Task: estimate the RPBE result for YAlO3 (space group R32, No. 155) (at the lattice parameters of ScAlO3).
Answer: calculated lowest direct band-gap energy E_dir 5.037 eV

Task: estimate the HSE06@PBE result for Sr2WO5 (space group C2/m, No. 12).
Answer: calculated lowest direct band-gap energy E_dir 4.546 eV
Experimentally, Sr2WO5 (Pna21) has a band gap of 4.0 eV (powder, UV-vis diffuse reflectance).

Task: estimate the rSCAN result for tetragonal CaC2.
Answer: V/N 15.9 Å³ per atom
In experiments on CaC2 (P-1), the volume is 16.32 Å³/atom (diffraction).

Task: estimate the rSCAN result for Heusler TiFe2Sn (-0.8% biaxial strain parallel to (001)).
Answer: strain energy per atom 2.134 meV per atom and mean in-plane stress σ_∥ (positive = tensile) -3.382 GPa

Task: estimate the rev-vdW-DF2 result for hexagonal graphite (C).
Answer: lowest q = 0 optical phonon frequency ν_opt (minus sign if imaginary) 46.48 cm-1

Q: What does PET-OMat-S (machine-learned potential) give for Y3In2N5 (space group R-3m) (remark: without LO-TO splitting)?
A: The highest phonon wavenumber at q = 0 (without LO–TO splitting) is 558 cm-1.

Task: estimate the GFN1-xTB (tight binding) result for W4S3Se4Te (space group Cm, No. 8) (+1.6% uniaxial deformation along [010], cell otherwise fixed).
Answer: calculated energy band gap 1.20 eV

Q: What does DFT-r2SCAN give for a sheet of In5GaSe6 (ε_biax = -0.75% in plane) (remark: doubtful)?
A: The electron affinity is 4.20 eV.

Task: estimate the DFT-PBE result for CsSnClIBr (space group P4/mmm, No. 123) (uniaxial strain ∥ [100]: +2.4%).
Answer: average electron effective mass 0.13 m_0

Task: estimate the MACE-MPA-0 (machine-learned potential) result for YLaSi2O7 (space group C2, No. 5).
Answer: V/N 14.1 Å³ per atom

Q: What does DFT-r2SCAN give for hcp Hf (under 1.5 GPa)?
A: The electronic DOS in a window of about ±0.2 eV centered on the Fermi energy is 0.666 states/eV per atom and the Fermi-surface average of v_F is 4.267 10⁵ m/s.

Q: What does MACE-MPA-0 (machine-learned potential) give for ilmenite-type MnSnO3 (+3% biaxial strain parallel to (0001))?
A: The V/N is 13.0 Å³ per atom.
Measurements on unstrained MnSnO3 (R-3) find a volume of 12.02 Å³/atom (diffraction).

Q: What does DFT-PBEsol give for Pb3SnTe4 (space group Cmmm, No. 65) (remark: doubtful: the gap is so narrow that the bands may be inverted)?
A: The average electron effective mass is 0.11 m_0.

Task: estimate the rSCAN result for Cu (space group Fm-3m, No. 225) (under 10 GPa).
Answer: V/N 10.9 Å³ per atom
As measured, Cu (Fm-3m) at ambient pressure has a volume of 11.49 Å³/atom (180 K, diffraction).

Q: What does HSE06@PBE give for LaLuO3 (space group P3m1) (+1.5% biaxial strain in the (0001) plane)?
A: The calculated lowest direct band-gap energy E_dir is 5.958 eV.
Experiment gives LaLuO3 (Pnma) an optical gap of 5.6 eV (at an unstated temperature, on a single crystal).

Q: What does LDA+U give for Cs2AuCuO4 (space group Amm2, No. 38)?
A: The lowest q = 0 optical phonon frequency ν_opt (minus sign if imaginary) is 56.64 cm-1.

Q: What does MACE-MPA-0 (machine-learned potential) give for CuAl5 (space group R-3c, No. 167)?
A: The lowest q = 0 optical phonon frequency ν_opt (minus sign if imaginary) is 48.60 cm-1.

Q: What does DFT-PBEsol give for Hg2STe (space group R3m, No. 160)?
A: The second-order elastic constant C33 is 80.61 GPa, the second-order elastic constant C44 is 11.21 GPa, the Hill-averaged Poisson ratio is 0.374, the isotropic aggregate V_P is 2.906 km/s, the transverse wave speed c_T in a polycrystalline solid is 1.305 km/s and the Debye temperature from elastic wave velocities is 141.1 K.

Q: What does DFT-PBEsol give for TiNi2Ag (space group Fm-3m, No. 225)?
A: The volumetric mass density is 8.702 g cm⁻³, the mean distance to the closest neighbouring atom is 2.568 angstrom, the length of lattice vector a is 5.930 angstrom and the average distance from the Ag site to its 8 nearest neighbors is 2.568 angstrom.

Task: estimate the PBE+U result for cubic PbTiO3 (space group Pm-3m).
Answer: calculated energy band gap 2.01 eV

Task: estimate the PBE+U result for CsCoTlF6 (space group Imma, No. 74).
Answer: V/N 18.9 Å³ per atom

Q: What does DFT-PBE give for a sheet of CdBrI (ε_biax = -0.8% in plane) (remark: without LO-TO splitting)?
A: The highest phonon wavenumber at q = 0 (without LO–TO splitting) is 156 cm-1.

Q: What does MS2 give for HfZrN2 (space group P3m1, No. 156)?
A: The electronic DOS in a window of about ±0.4 eV centered on the Fermi energy is 0.256 states/eV per atom.

Task: estimate the DFT-PBEsol result for Cu2HgSiTe4 (space group I-42m) (at 4 GPa).
Answer: length of lattice vector a 5.983 angstrom, unit-cell edge length c 11.51 angstrom, volumetric mass density 6.980 g cm⁻³, mean distance to the closest neighbouring atom 2.527 angstrom and average distance from the Hg site to its 4 nearest neighbors 2.767 angstrom
When Cu2HgSiTe4 (stannite, I-42m) at ambient pressure is measured, the density is 6.551 g/cm³ (300 K, X-ray). When Cu2HgSiTe4 (tetragonal, I-42m) at ambient pressure is measured, a = 6.095 Å.